Compound	Space group	Method	Shear modulus [GPa]	Young's modulus [GPa]	measured
KCu2Au3	P6/mmm	r2SCAN meta-GGA	33	87	-
RbKBi2O6	Fm-3m	r2SCAN meta-GGA	80	191	-
Fe5AlB2	No. 140	r2SCAN meta-GGA	110	272	-
Sc3Ni2Os4	No. 141	r2SCAN meta-GGA	68	185	-
CaCo5O10	No. 9	r²SCAN+U	45	112	-
CsAg3S2	No. 164	r2SCAN meta-GGA	7	18	-
Sr3SnS4	No. 160	r²SCAN+rVV10	26	65	-
MgGa2SiN4	Pmn21	r2SCAN meta-GGA	113	283	-
MgTi2Ta2N6	No. 5	r2SCAN meta-GGA	159	388	-
chalcopyrite MgGeAs2	-	r²SCAN+rVV10	29	75	-
FeTiTaO6	No. 102	r²SCAN+U	109	281	-
HfSnO4	No. 113	r2SCAN meta-GGA	102	264	-
Rb4Th2(P2Se6)3	No. 2	r²SCAN+rVV10	11	30	-
BS	P2/m	r2SCAN meta-GGA	50	120	-
K2InGaSn4	No. 9	r²SCAN+rVV10	29	69	-
GdMnNi2Cu2	No. 65	r2SCAN meta-GGA	61	157	-
Re4FeOs3	No. 187	r2SCAN meta-GGA	198	505	-
V3Ru5CuGe	No. 160	r2SCAN meta-GGA	117	307	-
RbKLiFeF6	F-43m	r2SCAN meta-GGA	27	69	-
Ca4Ta3NbN8	No. 166	r2SCAN meta-GGA	155	374	-
ScPt2Ga4	No. 194	r2SCAN meta-GGA	29	81	-
HfV3O8	Pc	r²SCAN+U	91	238	-
Ag2SeO3	No. 14	r²SCAN+rVV10	9	26	-
YTc2	No. 15	r2SCAN meta-GGA	24	69	-
WMo2O6	No. 136	r²SCAN+U	79	210	-
MgB2	No. 141	r2SCAN meta-GGA	125	298	MgB2 (P6/mmm): shear modulus 115.6 GPa (polycrystal, 295 K, resonant ultrasound spectroscopy), Young's modulus 272.5 GPa (ceramic, resonant ultrasound spectroscopy)
Sc3NbBe4Si4	No. 164	r2SCAN meta-GGA	99	233	-
Ni2MnCl6	No. 164	r²SCAN+U+rVV10	16	40	-
NaCr2RhO8	No. 12	r²SCAN+U	30	73	-
Cs2AgF4	No. 64	r2SCAN meta-GGA	12	31	-
MoOs4B5	No. 187	r2SCAN meta-GGA	214	534	-
Li2HgSiTe4	No. 121	r²SCAN+rVV10	12	32	-